Computed values

AlTi3N5 (C2/m) was studied in r2SCAN, where its energy of formation equals -1.57 eV per atom.
Within HSE06, ZnAl2Se4 (Fd-3m) is found to have a computed least direct gap of 2.58 eV. In experiments on ZnAl2Se4 (I-4), the band gap is 3.52 eV (13 K, optical energy gap).
MgAlNbWN₄(0 1 0) surface (Pbcm) was studied in r2SCAN, where its surface energy equals 2.64 J/m².
ZnTa₂N₄ (I-42d) was studied in r2SCAN, where its density equals 9.61 g/cm³, its energy above competing phases equals 26 meV/atom and its cohesive energy equals 6.22 eV/atom.
Within r2SCAN, Mn₅GaN₂(1 3 1) surface (Cmcm) is found to have a surface energy of 1.25 J/m².
Within r2SCAN+rVV10, HgBeO₂ (P4₂/mmc) is found to have a net moment of 0.00 μB per atom.
Within r2SCAN, Ni8Pt (P-3m1) is found to have a density of 10.83 g/cm³, an energy above competing phases of 76 meV/atom, a cohesive energy of 4.73 eV/atom and a states at Fermi level of 1.07 per eV per atom.
Within r2SCAN, BaAlRhO4 (P-1) is found to have a computed band gap of 2.28 eV.
La₂Mg₂Te₅ (Cmc2₁) was studied in r2SCAN+rVV10, where its net moment equals 0.00 μB per atom.
AlPO₄ (Cm) was studied in DD-RSH-CAM, where its computed band gap equals 8.31 eV. As measured, AlPO4 (phase not stated) has an optical gap of 8.1 eV.
PtAu₂MoO₆ (C2/c) was studied in r2SCAN, where its density equals 8.69 g/cm³, its energy above competing phases equals 154 meV/atom and its cohesive energy equals 4.41 eV/atom.
Within r2SCAN, Hf₆MnCo₉Si₂ (P-3m1) is found to have a bulk modulus of 180 GPa.
Cu₄ZnO₃ (P2/m) was studied in r2SCAN, where its net moment equals 0.01 μB per atom.
Gd₂PdAuSe₅ (P2₁/m) was studied in r2SCAN+rVV10 (remark: the magnetic order is undecided), where its largest atomic moment equals 7.00 μB, its magnetisation equals 0.80 T and its size of the spin polarisation at Fermi level equals 4 %.
Within r2SCAN, ε-Fe₂N (remark: the magnetic order is undecided) is found to have a largest atomic moment of 2.66 μB, a magnetisation of 0.73 T, a size of the spin polarisation at Fermi level of 7 % and a lead of parallel spins over the best other order of -15 meV per magnetic atom. Experiment gives Fe2N (Pbcn) an ordered moment of 0.06 μB (for Fe, average moment per Fe). Experiment gives Fe2N (ζ, Pbcn) a saturation moment per atom of 0.033 μB (0 K).
Within r2SCAN+rVV10, Pd14Au8Hg20Cd19S14 (P-4m2) is found to have an energy of formation of -0.38 eV per atom.
Within r2SCAN, Be₇SiB₂C₂ (Fd-3m) is found to have an energy of formation of -0.12 eV per atom.
AlSbO3 (P4/nmm) was studied in r2SCAN+rVV10, where its energy of formation equals -2.27 eV per atom.
Within HSE06, Hg₂W₉O₂₇ (P-62m) is found to have a computed band gap of 0.00 eV.
RbSrBr₃ (Pnma) was studied in r2SCAN, where its bulk modulus equals 17 GPa.
Within r2SCAN+rVV10, Ba₂AuSb (Fm-3m) is found to have a density of 7.15 g/cm³, an energy above competing phases of 13 meV/atom and a cohesive energy of 3.87 eV/atom.
Lu4FeSbO10 (Pm) was studied in r2SCAN+U, where its gain of a spin spiral over the lowest collinear order equals 2.2 meV per magnetic atom, its twist of the spin spiral equals 222 ° per nm, its period of the spin spiral equals 16 Å and its angle from collinear of the spiral's nearest spins that turn equals 77 °.
Within PET-OMat, harmonic, on a structure that the potential relaxed and DFT didn't, SrCa₄Si₂ (I4/mmm) is found to have a lowest optical phonon at Γ (negative if imaginary) by a learned potential of -29 cm⁻¹, a highest phonon at Γ without the LO shift by a learned potential of 271 cm⁻¹, a lowest phonon among the waves that double the cell (negative if imaginary) by a learned potential of -56 cm⁻¹, a most imaginary phonon (negative, or 0 if there is none) by a learned potential of -56 cm⁻¹ and a top of the phonon spectrum by a learned potential of 271 cm⁻¹.
Within r2SCAN, Y₄ZrRh₆Ge₆ (Im-3m) is found to have a net moment of 0.11 μB per atom.
KCuNiF₆ (F-43m) was studied in r2SCAN+U, where its energy of formation equals -2.24 eV per atom.
Co₂NbN₂ (C2/m) was studied in r2SCAN+rVV10, where its shear modulus equals 85 GPa and its Young's modulus equals 229 GPa.
half-Heusler MgNiSb(1 0 0) surface (spin-restricted) was studied in r2SCAN, where its work function equals 4.05 eV.
Within a photovoltaic cell's simulation (drift-diffusion, with HSE06's gap and AMSET on r2SCAN's bands), monoclinic GeAs is found to have a cell efficiency in sunlight of 8.1 %, a fill factor in sunlight of 63 %, a short-circuit current per watt in sunlight of 395 mA/W and an open-circuit voltage in sunlight of 0.33 V.
Within PBEsol, Nb₅Co₃ (Im-3m) is found to have an energy of formation of -0.01 eV per atom.
Within HSE06, ilmenite-type CaSnO₃ is found to have a computed least direct gap of 5.08 eV.
Within HSE06 with spin-orbit coupling, CdGa₂Sb₂Te (Imm2) is found to have an excess of the least direct gap over the band gap by HSE06 with spin-orbit coupling of 0.00 eV and a narrowing of HSE06's band gap by spin-orbit coupling of 0.24 eV.
Sr₂TiVN₄ (P4/nmm) (u: 4.0, double counting: following, bands: pbesol, kelvin: 600) was studied in PBEsol+DMFT at 600 K with U = 4 eV, where its magnetic ions' share of the states at the poorer edge of the gap by DMFT, taken as 0 if there is no gap or a wide band sets it equals 0.00 %.